Task: estimate the HISS result for monoclinic C18H12 in C2/c (at 2 GPa).
Answer: computed smallest direct gap 3.294 eV and hole mass (harmonic mean over directions) 1.487 m_e
In experiments on C18H12 (C2/c) at ambient pressure, the optical gap is 3.3 eV (20 K, transmission EELS).

Task: estimate the HSE12s result for URe2 in Cmcm (+1% biaxial strain in the (001) plane).
Answer: density of states within about 0.4 eV of the Fermi level 0.825 states/eV per atom